First-principles data

Measurements on BaZrO3 (Pm-3m) find a smallest direct gap of 4.89 eV (cubic perovskite, UV-visible transmittance). BLYP predicts that cubic BaZrO3 (Pm-3m) has a theoretical direct band gap of 3.398 eV.

DFT (PBEsol) gives BiSbO4 (Cmmm, no. 65) ((001) biaxial strain, ε = +0.8%) a unit-cell parameter a of 7.197 Å, a unit-cell parameter b of 7.400 Å, a c-axis length of 3.256 Å, a density of 7.561 g cm⁻³, an average nearest-neighbor distance ⟨d_NN⟩ of 2.060 Å and a minimum first-shell distance around Bi of 2.305 Å.

HSE06@PBE gives a nanosheet of WSeTe (uniaxial ε = +0.75% along the shortest lattice translation) a theoretical bandgap of 1.89 eV.

DFT (PBEsol) gives Zr3Ag (Pm-3m) (-0.5% biaxial strain in the (001) plane) (remark: without LO-TO splitting) a top zone-centre optical mode of 200 cm⁻¹.

SevenNet-l3i5+D3(BJ) (machine-learned potential) predicts that HfTiO4 (P21/m, no. 11) (+3.6% [010] uniaxial strain) has a V/N of 10.9 Å^3/atom.

HSE06@PBE gives HfZrO4 (Pc, no. 7) ((001) biaxial strain, ε = -2.4%) a theoretical direct band gap of 6.155 eV.

DFT (PBEsol) predicts that Ba2TiNbO6 (P4/mmm) (on the lattice of Sr2TiNbO6) has an average nearest-neighbor distance ⟨d_NN⟩ of 2.131 Å and a Ba-site bond length averaged over the 12 nearest neighbours of 2.802 Å.

When CsPb0.5Sn0.5I3 (alloy, Pnma) is measured, the band gap is 1.34 eV (film, optical absorption). DFT (PBE) predicts that Cs2PbSnI6 (P4/m, no. 83) ((001) biaxial strain, ε = -1%) has a theoretical bandgap of 0.67 eV.

SevenNet-0 (machine-learned potential) predicts that RuNiGe2 (P21, no. 4) ((010) biaxial strain, ε = -1.5%) has a V/N of 13.9 Å^3/atom.

PET-OMAD-S (machine-learned potential) predicts that B6P5As (Cm) has a bulk elastic modulus of 155 GPa.

r2SCAN meta-GGA predicts that rutile GeO2 (P42/mnm) (+3% biaxial strain in the (001) plane) has an energy difference ΔE with respect to the unstrained lattice of 18.30 meV per atom and an average of the two in-plane principal stresses (tension taken as positive) of 10.18 GPa.

In experiments on SiO2 (amorphous), the electron mass is 0.5 m_e (film, tunnelling effective mass, thermally grown thin oxide, Fowler-Nordheim tunnelling). PBE+D3 gives orthorhombic tridymite (SiO2) (C2221, no. 20) (-1% [010] uniaxial strain) an average electron effective mass of 0.56 mₑ.

DFT (PBEsol) predicts that Ti2NbTa2C5 (R3m, no. 160) has a V/N of 10.6 Å^3/atom.

DFT (PBEsol) gives AlInGa2O6 (P-3m1, no. 164) ((10-10) biaxial strain, ε = -1.5%) a theoretical bandgap of 2.00 eV.

In experiments on unstrained SrC2 (I4/mmm), the highest zone-centre phonon is 1850 cm⁻¹ (powder). PET-OMat-S (machine-learned potential) predicts that tetragonal SrC2 (I4/mmm) (+1% uniaxial strain along [001]) (remark: without LO-TO splitting) has a top zone-centre optical mode of 1843 cm⁻¹.

DFT (PBE) gives MnBr2 (C2/m, no. 12) (sheared by +3% between the [010] and [001] axes) (remark: doubtful: it includes the strain energy of another functional's geometry) an energy difference ΔE with respect to the unstrained lattice of 0.503 meV per atom.

r2SCAN meta-GGA gives AlTa (P3m1, no. 156) a V/N of 17.2 Å^3/atom.

In the lab, HfO2 (phase not stated) shows a band gap of 6.0 eV (gate oxide). PBE0@PBE predicts that cubic HfO2 (Fm-3m) has a theoretical bandgap of 6.37 eV.

r2SCAN meta-GGA predicts that Sn4Pb2Se3Te3 (P2/m) (at 4 GPa) has a unit-cell parameter a of 7.476 Å, a unit-cell parameter b of 4.321 Å, a c-axis length of 10.61 Å, a density of 7.311 g cm⁻³, an average nearest-neighbor distance ⟨d_NN⟩ of 3.041 Å and a Pb-site bond length averaged over the 6 nearest neighbours of 3.104 Å.

DFT (PBE) predicts that Hf3ZrO8 (I-42m) (on the lattice of Hf3TiO8) has an average nearest-neighbor distance ⟨d_NN⟩ of 2.056 Å and a Zr-site bond length averaged over the 4 nearest neighbours of 2.071 Å.

r2SCAN meta-GGA gives W5Mo2 (I4/mmm, no. 139) a density of states within about 0.2 eV of the Fermi energy of 0.462 states/eV per atom.

r2SCAN meta-GGA predicts that Sr2HfPbO6 (Pmm2, no. 25) has a V/N of 14.5 Å^3/atom.

rSCAN predicts that MgSiN2 (R3m, no. 160) ((0001) biaxial strain, ε = -3%) (remark: doubtful) has a directional harmonic mean hole mass ⟨1/m_h*⟩⁻¹ of 0.929 mₑ.

r2SCAN meta-GGA gives zincblende SiGe a structural energy difference relative to the Pmna form of 8.280 meV per atom.